| formula | space group | case | method | computed smallest direct gap [eV] | observed |
|---|---|---|---|---|---|
| cubic ZrO2 | Fm-3m | - | r²SCAN+SOC | 4.273 | ZrO2 (monoclinic, P21/c): smallest direct gap = 5.3 eV (electron energy loss spectroscopy) |
| GeO2 | C222_1, No. 20 | -1% (001) biaxial strain | DFT-PBE | 3.602 | unstrained GeO2 (rutile, P42/mnm): band gap = 4.68 eV (10 K, optical absorption) |